DFT results

compound	symmetry	system	method	volume per atom [Å^3/atom]	experiment
RbCdInF6	P312	-	DFT (PBEsol)	19	-
GeSi3	Cmcm	-	WC	21	-
MgO	-	-	PBEsol+D3	9	volume = 9.34 Å³/atom (diffraction)
NiAs-type SnPt	P63/mmc	-	BLYP	23	volume = 19.91 Å³/atom (diffraction)
Pb4SSe2Te	P2/m	+0.8% biaxial strain in the (001) plane	DFT (PBEsol)	29	-
Ga2Fe	Pmmm	-	HISS	16	-
Cr3Ge	Pm-3n	-3% biaxial strain in the (001) plane	DFT (PBEsol)	11	-
Cd4S2SeTe	R3m	+0.75% uniaxial strain along [1-100]	DFT (r2SCAN)	29	-